Computed values

[PBEsol] cubic V₄GaS₈ (space group No. 216): average DOS within approximately ±0.4 eV of the Fermi level = 0.513 states/eV per atom, spin polarization near the Fermi level = 5.27 %, largest single-site spin moment (m_max) = 1.069 Bohr magnetons [experiment: V4GaS8 (R3m): ordered moment = 0.3 μB (for V, the larger of two sites' moments, at 1.5 K, by neutron diffraction, on a powder)]
[r²SCAN] Na2Be2O3 (space group P21/c), Hg substituting for Na, 1 in 8: cell parameter a = 4.959 Å, lattice parameter b = 5.256 Å, cell parameter along the c axis = 5.388 Å, average distance from the dopant site to its 4 nearest neighbors = 2.447 Å, relative change in mean atomic volume = 3.738 %
[SCAN] tetragonal BaSrZrSnO₆ (space group No. 82): volume = 14.0 Å³ per atom
[r²SCAN] cubic NbMoCo₄ (space group No. 216): average DOS within approximately ±0.4 eV of the Fermi level = 1.012 states/eV per atom, spin polarization near the Fermi level = -17.14 %, largest single-site spin moment (m_max) = 1.793 Bohr magnetons